Task: estimate the hybrid DFT (HSE06) result for YSc3O8 (Cm).
Answer: calculated smallest direct gap 5.571 eV

Q: What does HISS+SOC give for Ti2Cd (I4/mmm)?
A: The calculated band gap is 0.00 eV.

Q: What does DFT (r2SCAN) give for ordered In0.25Ga0.75P0.5Sb0.5 (P-4m2)?
A: The density is 5.095 g/cm³, the mean distance to the nearest neighbour is 2.520 Å, the lattice constant a is 4.157 Å, the lattice constant c is 11.87 Å and the mean distance from the Sb site to its 4 nearest neighbours is 2.683 Å.

Task: estimate the DFT (r2SCAN) result for InYTe2 (R3m).
Answer: density 5.517 g/cm³, mean distance to the nearest neighbour 3.179 Å, lattice constant a 4.389 Å, lattice constant c 24.84 Å and mean distance from the Y site to its 6 nearest neighbours 3.097 Å

Q: What does hybrid DFT (HSE06) give for LaLuNb2O8 (Cm) (-1% biaxial strain in the (001) plane)?
A: The calculated smallest direct gap is 4.585 eV.

Task: estimate the TASK result for alpha-ZnP2 (P43212).
Answer: calculated band gap 2.04 eV
In experiments on ZnP2 (P43212), the band gap is 2.21 eV (optical spectra).

Task: estimate the MACE-MPA-0 (machine-learned potential) result for NaZnP (P63/mmc).
Answer: elastic constant C44 18.32 GPa, Poisson's ratio (Hill average) 0.259, longitudinal speed of sound in a polycrystal 4.949 km/s, transverse speed of sound in a polycrystal 2.822 km/s and elastic Debye temperature 340.6 K

Task: estimate the PET-OMAD-S (machine-learned potential) result for ordered Sn0.5Ge0.5P (I-42d).
Answer: formation energy 0.13 eV per atom

Task: estimate the DFT (PBEsol) result for Sc4PSe3 (Pm-3m) (+2% biaxial strain parallel to (111)).
Answer: energy relative to the unstrained cell 6.859 meV/atom and mean in-plane stress, positive in tension 2.820 GPa

Q: What does r²SCAN+D3(BJ)-ATM give for ordered MgZn0.5Cd0.5SnO4 (Imm2)?
A: The volume is 12.0 Å³ per atom.

Task: estimate the PET-OMAD-S (machine-learned potential) result for NbWMo4 (Cmm2).
Answer: formation energy -0.02 eV per atom

Task: estimate the DFT (r2SCAN) result for CsPbIrH6 (P3m1).
Answer: static dielectric constant 18.3

Task: estimate the DFT (PBEsol) result for Sn2C9Si (P3m1).
Answer: density of states within about 0.4 eV of the Fermi level 0.253 states/eV per atom

Task: estimate the PET-OMAD-S (machine-learned potential) result for TaMo3 (P4/mmm) (remark: without LO-TO splitting).
Answer: highest zone-center phonon frequency 246 cm⁻¹

Task: estimate the hybrid DFT (HSE06) result for AgRbK2OI2 (I4mm).
Answer: calculated smallest direct gap 3.098 eV

Q: What does DFT (r2SCAN) give for ordered Al0.25In0.5Ga0.25OF (Cm)?
A: The static dielectric constant is 9.9.

Task: estimate the DFT (r2SCAN) result for Zr3PdAu5Al3 (Imm2).
Answer: density 11.23 g/cm³, mean distance to the nearest neighbour 2.769 Å, lattice constant a 4.624 Å, lattice constant b 14.03 Å, lattice constant c 6.594 Å and mean distance from Au to its 8 nearest neighbours 2.853 Å

Task: estimate the PET-OMAD-S (machine-learned potential) result for MoRu2Al (P4/mmm).
Answer: lowest optical phonon at the zone centre (negative if imaginary) 180.4 cm⁻¹

Q: What does hybrid DFT (HSE06) give for ordered Ge0.25Si0.75 (R-3) (remark: doubtful)?
A: The calculated band gap is 0.34 eV.

Q: What does HSE06+D3(BJ) give for ordered Zr1.5Ti1.5Te2 (Amm2)?
A: The volume is 21.5 Å³ per atom.

Task: estimate the DFT (PBEsol) result for Pb3GeSe4 (R-3m).
Answer: volume 26.6 Å³ per atom

Q: What does DFT (LDA) give for Pb3SnSeTe3 (P4/mmm) (+3% biaxial strain parallel to (001)) (remark: without LO-TO splitting)?
A: The highest zone-center phonon frequency is 126 cm⁻¹.

Q: What does SCAN+rVV10 give for Zr2RuZn (P4/mmm)?
A: The density of states within about 0.2 eV of the Fermi level is 0.378 states/eV per atom.

Task: estimate the TM result for Ta4CO3 (Pm-3m).
Answer: density of states within about 0.4 eV of the Fermi level 0.558 states/eV per atom